HSE06@PBE run on In3Al2P3As2 (Cm) finished: calculated widest gap near the Fermi level = 1.169 eV, calculated gap between filled and empty levels = 1.169 eV
DFT (PBEsol) run on ScGaAl2N4 (Pm) finished: calculated widest gap near the Fermi level = 3.172 eV, calculated gap between filled and empty levels = 3.172 eV
DFT (PBEsol) run on YScInN3 (Imm2), neutral scandium-site vacancy, 30-atom cell (remark: doubtful: the moment doesn't fit the electron count, so bands are partly filled on this k-mesh) finished: calculated widest gap near the Fermi level = 1.660 eV, calculated gap between filled and empty levels = 0.000 eV
r2SCANh run on Pb2Sn4S3Se3 (Pm) finished: calculated widest gap near the Fermi level = 1.449 eV, calculated gap between filled and empty levels = 1.449 eV
HSE06@PBE run on ordered Al0.5Ga1.5O3 (R3), indium incorporated on the aluminum sublattice, 1 in 4 finished: calculated widest gap near the Fermi level = 4.623 eV, calculated gap between filled and empty levels = 4.623 eV; vs lab value: Al0.5Ga1.5O3 (alloy, monoclinic beta, C2/m): band gap 5.15 eV (film, XPS energy loss onset)
DFT (PBE) run on Cd6SSe5 (P3m1), neutral Cd vacancy (site 5 of 6), 36-atom cell (remark: doubtful: the moment doesn't fit the electron count, so bands are partly filled on this k-mesh) finished: calculated widest gap near the Fermi level = 0.441 eV, calculated gap between filled and empty levels = 0.000 eV
HSE06@PBE run on ordered Ge1.5Si1.5N4 (P-6) finished: calculated widest gap near the Fermi level = 4.769 eV, calculated gap between filled and empty levels = 4.769 eV
HSE06 hybrid DFT run on BN, O substituting for N in a sheet, 1 in 16 finished: calculated widest gap near the Fermi level = 5.781 eV, calculated gap between filled and empty levels = 0.000 eV, net spin moment of the cell = 1 μB, largest spin moment on one atom = 0.007 μB